First-principles data

| crystal | space group | system | observed | functional | remark | theoretical band gap [eV] |
|---|---|---|---|---|---|---|
| BaPbTi2O6 | I4mm, No. 107 | -0.8% biaxial strain in the (001) plane | - | DFT (PBEsol) | - | 1.92 |
| Bi2O2S | I4/mmm | - | - | HSE06@PBE | - | 1.52 |
| ordered GaP0.5As0.5 | R3m, No. 160 | on the lattice of In2PAs | unstrained GaP0.5As0.5 (alloy, F-43m): band gap 2.05 eV | hybrid DFT (HSE06) | - | 0.00 |
| wurtzite ZnO | P63mc | - | band gap 3.37 eV (wurtzite) | HSE06@PBE | - | 2.46 |
| marcasite iron disulfide | Pnnm, No. 58 | -1.6% uniaxial strain along [001] | - | PW91 | - | 0.92 |
| SnGe5N8 | R-3m | -0.8% biaxial strain in the (11-20) plane | - | DFT (PBEsol) | - | 1.44 |
| CdZnSSe | P3m1 | at 6 GPa | Cd0.5Zn0.5S0.5Se0.5 (wurtzite, P63mc): band gap 2.45 eV (film, 300 K, optical transmission) | PBE0 | - | 2.53 |
| NiCo2Se4 | Fd-3m, No. 227 | -3% biaxial strain in the (001) plane | - | RPBE | - | 0.00 |
| ordered GeS0.5Se0.5 | P21/m, No. 11 | +2.4% biaxial strain in the (001) plane | unstrained GeS0.5Se0.5 (alloy, Pnma): band gap 1.38 eV (polarised absorption and photoreflectance) | DFT-LDA | - | 0.73 |
| FeTi2CSn | P4/mmm, No. 123 | - | - | revPBE | not the ground state | 0.00 |
| ordered Sn0.5Si0.5O2 | C2, No. 5 | at 4.5 GPa | - | PBE+D3(BJ) | - | 2.78 |
| zinc-blende ZnS | F-43m | +0.5% uniaxial strain along [110] | unstrained ZnS (zincblende, F-43m): band gap 3.8 eV (direct) | HSE06@PBE | - | 3.13 |
| ordered Hf0.5Zr0.5O2 | P4/mmm, No. 123 | - | - | HSE06@PBE | - | 5.24 |
| Ti2Ta2NbCo5 | P4/mmm, No. 123 | -3% biaxial strain in the (110) plane | - | DFT (r2SCAN) | - | 0.00 |
| sodium arsenide (Na3As) | Fm-3m, No. 225 | -0.5% uniaxial strain along [110] | - | GW (G₀W₀@PBE) | - | 0.72 |
| Rh2NiCu2Al5 | C2/m, No. 12 | - | - | LAK | - | 0.00 |
| cubic titanium monoxide | - | - | - | HSE03 | - | 0.00 |
| ordered Si0.5Sn0.5 | Pm-3m, No. 221 | - | - | revTPSS | - | 0.00 |
| W5Mo2N7 | P-6m2, No. 187 | - | - | LAK | - | 0.00 |
| In3Se2S | Cm, No. 8 | +2% biaxial strain in the (100) plane, other dimensions held | - | PBE0@PBE | doubtful: the step to a band edge, which was taken from another method's bands, may not hold here | 1.44 |
| zircon-type yttrium arsenate | - | - | - | DFT (r2SCAN) | - | 4.32 |
| WMoN | P2/m, No. 10 | +3% shear strain between [010] and [100] | - | LAK | - | 0.00 |
| HfSSe | P3m1 | +0.5% biaxial strain in the (0001) plane | - | B3PW91 | - | 1.89 |
| Ba2H3NO6 | P-62m, No. 189 | +2% uniaxial strain along [0001], other dimensions held | - | DFT (PBEsol) | - | 2.63 |
| Bi3AsS3 | R3m | - | - | HSE06@PBE | - | 1.62 |
| ordered WS0.75Se1.25 | Cm, No. 8 | - | - | DFT-LDA | - | 0.76 |
| InGaS2 | P-6m2 | +1.5% biaxial strain in the (0001) plane | - | HSE06@PBE | - | 1.50 |
| HfGeO4 | P21212 | - | - | DFT (PBEsol) | - | 3.10 |
| HfPt2Se6 | C2/m, No. 12 | - | - | optB86b-vdW | - | 0.15 |
| wurtzite CdSe | P63mc | at 4 GPa | CdSe (hexagonal, P63mc) at ambient pressure: band gap 1.8 eV | DFT-LDA | - | 0.54 |
| TiPtS2Se2 | P2/m, No. 10 | - | - | r2SCAN+rVV10 | - | 0.00 |
| Ga3AlN4 | P3m1 | - | Al0.25Ga0.75N (alloy, amorphous): optical gap 4.1 eV (film, from transmission cutoff near 300 nm, UV-visible transmission) | DFT (PBE) | - | 2.04 |